Simulation summary

compound, space group, case, theory, cell volume per atom [Å3/atom], experiment
HfZrTiO6 (hafnium zirconium titanium oxide), No. 156, -, HSE06+D3(BJ), 12.8, -
CuPdAs, F-43m, -, SOGGA, 15.6, -
HfTiZnIn intermetallic, No. 99, -, PET-OMAD-S (machine-learned potential), 17.9, -
ordered Ta0.5Nb0.5Mo4, No. 65, -, DFT-r2SCAN, 16.1, -
dilithium oxide, No. 225, -, PBEsol+D3, 7.9, volume 8.19 Å³/atom (diffraction)
ScBiSbInO6, No. 146, -, DFT-r2SCAN, 14.9, -
HfPt2Se5Te, P3m1, -1.6% biaxial strain in the (0001) plane, r2SCAN+D3(BJ), 23.5, -
FePt2Ni intermetallic, No. 65, -, optPBE-vdW, 13.9, -